{"compound": "Sc₅AgSe₈", "space_group": "I4̄m2", "system": "Lu-on-Sc substitution (Lu_Sc) (4-fold site), 1 in 10", "method": "r²SCAN-L", "remark": "doubtful: it includes the strain energy of another functional's geometry", "energy of substitution [eV]": -0.25}
{"compound": "LaZnSi(100)", "space_group": "I4̄m2", "system": "4.2 Å film", "method": "r²SCAN+SOC", "remark": "doubtful: it includes the strain energy of another functional's geometry", "surface energy per unit area [J/m^2]": 1.20}
{"compound": "Sc₂TaCo₃", "space_group": "P4/mmm", "method": "DFT-r2SCAN", "density of electronic states g(E) within roughly 0.4 eV on either side of the Fermi level [states/eV per atom]": 0.440, "spin polarization P close to the Fermi level [%]": 65.42, "Voigt–Reuss–Hill shear modulus [GPa]": 77.09, "E_VRH [GPa]": 193.7, "elastic tensor component C11 [GPa]": 233.1, "elastic tensor component C12 [GPa]": 92.15}
{"compound": "Rb₂Si₂Se₅", "space_group": "C2/c", "system": "Br-on-Se substitution (Br_Se) (site 2 of 6), 1 in 20", "method": "HISS", "total spin moment ms of the cell [μ_B]": 1, "maximum site-projected spin moment [μ_B]": 0.204}
{"compound": "Sc₂ZnO₄", "space_group": "R3m", "system": "neutral Sc vacancy (V_Sc) (6-fold site), 28-atom cell", "method": "r²SCAN+D3(BJ)", "total spin moment ms of the cell [μ_B]": 3, "maximum site-projected spin moment [μ_B]": 0.760}
{"compound": "Mg4ScSe5", "space_group": "I4/mmm", "system": "(110) surface, 10.8 Å film", "method": "DFT-PBEsol", "vacuum work function [eV]": 3.05}
{"compound": "CrGaSe3", "space_group": "P21/m", "method": "r²SCAN+rVV10", "directional harmonic mean hole mass ⟨1/mh*⟩⁻¹ [m₀]": 0.601, "maximum site-projected spin moment [μ_B]": 3.045}
{"compound": "MgZr2N3", "space_group": "Pnma", "system": "Cu substituting for Mg, 1 in 8", "method": "PET-OMat-S (machine-learned potential)", "energy of substitution [eV]": 2.85}
{"compound": "BaGe7P12", "space_group": "R-3", "system": "Sb substituting for Ge (6-fold site), 1 in 14", "method": "optB88-vdW", "remark": "doubtful: it includes the strain energy of another functional's geometry", "energy of substitution [eV]": 0.71}
{"compound": "Sn₂GeSi₉", "space_group": "P3m1", "system": "neutral Sn vacancy (V_Sn) (next to 3 Ge and 1 Si), 48-atom cell, from the pure elements", "method": "LAK", "remark": "doubtful: it includes the strain energy of another functional's geometry", "defect formation enthalpy ΔHf [eV]": 1.36}
{"compound": "Nb₂V₃Tl", "space_group": "Amm2", "method": "optB88-vdW", "density of electronic states g(E) within roughly 0.4 eV on either side of the Fermi level [states/eV per atom]": 0.960}
{"compound": "La₂Ir₃Ga", "space_group": "R3̄m", "system": "neutral La-on-Ga antisite defect (La_Ga), 24-atom cell", "method": "DFT-HSE06", "density of electronic states g(E) within roughly 0.4 eV on either side of the Fermi level [states/eV per atom]": 0.449}
{"compound": "BaMgF₄", "space_group": "Cmcm", "method": "DFT-HSE06", "calculated direct band gap [eV]": 9.240, "measured": "BaMgF4 (Cmc21): optical gap = 9.5 eV (absorption onset from transmission and excitation spectra)"}
{"compound": "In₅GaP₆(100)", "space_group": "C2", "system": "6.2 Å film", "method": "DFT-r2SCAN", "EA [eV]": 4.37}
{"compound": "Zr₂Ta₂AlC₃", "space_group": "P3m1", "system": "neutral Ta-on-Zr antisite defect (Ta_Zr) (site 2 of 4), 48-atom cell, from the pure elements", "method": "DFT-r2SCAN", "defect formation enthalpy ΔHf [eV]": 0.21}
{"compound": "Zn3AsBr2I", "space_group": "Pm", "system": "Se substituting for I, 1 in 4", "method": "DFT-HSE06", "calculated widest band gap in the vicinity of the Fermi level [eV]": 1.815, "calculated occupied-unoccupied gap [eV]": 0.000}
{"compound": "RuS", "space_group": "P4/nmm", "method": "r²SCAN+D3(BJ)", "density of electronic states g(E) within roughly 0.2 eV on either side of the Fermi level [states/eV per atom]": 0.293, "mean Fermi velocity ⟨vF⟩ [10⁵ m/s]": 5.299}
{"compound": "Hf₃Zr₃CoIn₂", "space_group": "P6̄2m", "method": "DFT-PBEsol", "reflectivity at 589 nm [%]": 50.88, "index of refraction at 589 nm": 3.021, "optical extinction coefficient at a wavelength of 589 nm": 2.904, "index of refraction at 193 nm": 1.497, "optical extinction coefficient at a wavelength of 193 nm": 2.063}
{"compound": "CrMn2Al", "space_group": "P4/mmm", "system": "(110) surface, 8.0 Å film", "method": "DFT-r2SCAN", "remark": "doubtful", "vacuum work function [eV]": 4.82}
{"compound": "BiInSb2Te6", "space_group": "Cm", "system": "Br substituting for Te (site 3 of 6), 1 in 18", "method": "r²SCAN+D3(BJ)", "lattice parameter along the a axis [Å]": 7.474, "b [Å]": 4.320, "lattice constant c [Å]": 20.47, "avg. dopant–NN distance (3 neighbors) [Å]": 3.094, "relative variation of the volume per atom [%]": -0.521}
{"compound": "CoPd₂Ni₅(001)", "space_group": "Immm", "system": "22.5 Å film", "method": "DFT-r2SCAN", "magnetic moment per atom [μ_B/atom]": 0.78}
{"compound": "ScNiSn", "space_group": "F-43m", "system": "(110) surface, 4.3 Å film", "method": "DFT (LDA)", "density of electronic states g(E) within roughly 0.2 eV on either side of the Fermi level [states/eV per atom]": 1.185}
{"compound": "MgHgSe₂", "space_group": "P1", "system": "neutral Se vacancy (V_Se) (site 2 of 4), 32-atom cell", "method": "DFT-HSE06", "average nearest-neighbor outward relaxation at the defect site [Å]": -0.098, "maximum change in position of a host atom [Å]": 1.714}
{"compound": "Fe₅Si(101̄0)", "space_group": "P3̄m1", "system": "13.6 Å film", "method": "MACE-MPA-0 (machine-learned potential)", "surface energy per unit area [J/m^2]": 2.59}